Q: What does r2SCAN give for SnCd3Se4 (Cmmm)?
A: The density is 6.674 g/cm³ and the mean distance to the nearest neighbour is 2.854 Å.

Task: estimate the HSE06 result for Ti3Pd5 (#123) (at p = 5 GPa).
Answer: density of states within about 0.2 eV of the Fermi level 0.455 states/eV per atom

Q: What does PBEsol give for BeNaAgSiSe4 (#82) (I-4 site ordering, fraction of unlike pairs = 33%)?
A: The volume is 23 Å³ per atom.

Task: estimate the LDA result for La6GeBi2 (#38) (remark: doubtful: it includes the strain energy of another functional's geometry).
Answer: formation energy -0.7 eV per atom

Q: What does PBEsol give for V2CrC2 (#36) (remark: doubtful: two programs disagree under PBEsol)?
A: The reflectance at 589 nm is 54.16 % and the extinction coefficient at 589 nm is 3.208.

Q: What does HSE06 give for SrHfN2O8 (P-3)?
A: The calculated smallest direct gap is 5.917 eV.

Task: estimate the r2SCAN+D3(BJ) result for C4H12F2CuN20 (P4nc).
Answer: elastic constant C44 17.08 GPa, largest spin moment on one atom 0.706 μB and Poisson's ratio (Hill average) 0.253

Task: estimate the LDA (VWN) result for FeIr2Ge (#225).
Answer: density of states within about 0.2 eV of the Fermi level 1.472 states/eV per atom, mean Fermi velocity 1.956 10⁵ m/s, spin polarisation near the Fermi level -66.48 % and largest spin moment on one atom 2.836 μB

Task: estimate the r2SCAN result for CuInSn2O6 (#146) (uniaxial strain ε = +1% along [11-20]).
Answer: mean transverse strain -0.357 %

Task: estimate the HISS result for MnRh2Pt6 (#12) (remark: not the ground state).
Answer: density of states within about 0.2 eV of the Fermi level 0.481 states/eV per atom, spin polarisation near the Fermi level -22.98 % and largest spin moment on one atom 4.296 μB

Task: estimate the BLYP result for MgCdS2 (P4/mmm) (at 12 GPa) (remark: doubtful: the gap is so narrow that the bands may be crossed or inverted).
Answer: calculated smallest direct gap 1.641 eV

Task: estimate the LDA result for TiCo2CuAl2 (#38).
Answer: density of states within about 0.2 eV of the Fermi level 0.504 states/eV per atom

Q: What does PBEsol give for Sr2Mo2CP2 (#12)?
A: The density of states within about 0.2 eV of the Fermi level is 0.649 states/eV per atom.

Q: What does MACE-MPA-0 (machine-learned potential) give for Ta5Ni (#123) (remark: without LO-TO splitting)?
A: The highest zone-center phonon frequency is 161 cm⁻¹.

Task: estimate the LDA result for Ca2TiRh3 (#166) (remark: doubtful: it includes the strain energy of another functional's geometry).
Answer: formation energy -0.5 eV per atom

Task: estimate the r2SCAN result for Na2Li2HfS2O2 (#12).
Answer: calculated smallest direct gap 2.369 eV

Task: estimate the r2SCAN result for MgAgZn2S4 (#40).
Answer: density of states within about 0.4 eV of the Fermi level 0.384 states/eV per atom, shear modulus (Hill average) 17.83 GPa, Young's modulus (Hill average) 49.21 GPa, Poisson's ratio (Hill average) 0.380, longitudinal speed of sound in a polycrystal 4.892 km/s and transverse speed of sound in a polycrystal 2.154 km/s

Q: What does r2SCAN give for Al3B4N6As (R3m) (+1.6% biaxial strain in the (0001) plane)?
A: The volume is 9 Å³ per atom.

Q: What does PBEsol give for Fe2CoPd (#65)?
A: The volume is 12 Å³ per atom.

Q: What does vdW-DF give for CAsF5N2OSe2 (P21/c)?
A: The calculated smallest direct gap is 2.002 eV.

Task: estimate the rev-vdW-DF2 result for HfS3 (P21/m) (-1.5% uniaxial strain along [100]).
Answer: mean electron effective mass 0.65 electron masses

Task: estimate the N12 result for TiW2O8 (#164) (fixed ZrW2O8 cell).
Answer: hole mass (harmonic mean over directions) 4.439 m_e

Task: estimate the PET-OMat-S+D3(BJ) (machine-learned potential) result for Ga2AlAs3 (#8).
Answer: volume 23 Å³ per atom

Q: What does PBEsol+DMFT give for Ta3FeCo7Sn (#160) (at p = 12 GPa)?
A: The largest lasting moment of a d shell in the paramagnet is 0.742 μB, the largest instantaneous moment of a d shell is 1.891 μB and the mass enhancement of the quasiparticles is 1.474.

Task: estimate the PBEsol+DMFT result for ZnMn2TiO6 (R3) (+0.75% biaxial strain in the (0001) plane).
Answer: largest lasting moment of a d shell in the paramagnet 4.785 μB and largest instantaneous moment of a d shell 4.808 μB

Q: What does PBEsol give for ilmenite-type nickel titanium trioxide (uniaxial strain ε = -2% along [0001])?
A: The net magnetic moment is 0.4 μB per atom.
In the lab, unstrained NiTiO3 (R-3) shows a saturation moment per atom of 0.446 μB (in a saturating field, 1.5 K, pulsed-field magnetisation).

Task: estimate the PBEsol result for Zr3IrCo2 (#164) (fixed Ti3IrCo2 cell).
Answer: mean distance to the nearest neighbour 2.525 Å and mean distance from the Zr site to its first shell of neighbours 2.723 Å

Task: estimate the PET-OMat-S (machine-learned potential) result for Ti2RhCu3Al2 (#156).
Answer: shear modulus (Hill average) 55.93 GPa, Young's modulus (Hill average) 147.1 GPa, elastic constant C11 219.4 GPa, elastic constant C12 95.56 GPa, elastic constant C13 80.32 GPa and elastic constant C33 240.4 GPa

Task: estimate the LC-ωPBE result for Cs2InSbI6 (Fm-3m) (remark: doubtful: the run may have ended in a false, metastable or unconverged electronic or spin state).
Answer: calculated smallest direct gap 5.920 eV

Task: estimate the r2SCAN result for V2Ir3Zn (P4/mmm).
Answer: density 14.99 g/cm³, mean distance to the nearest neighbour 2.609 Å, lattice constant a 2.802 Å, lattice constant c 10.50 Å and mean distance from the Ir site to its 12 nearest neighbours 2.696 Å

Task: estimate the PET-OMat-S (machine-learned potential) result for Sr2FeMoSe6 (#225).
Answer: volume 25 Å³ per atom

Task: estimate the r2SCAN result for Ge2Si5C (#156) (at p = 6 GPa).
Answer: density of states within about 0.2 eV of the Fermi level 0.098 states/eV per atom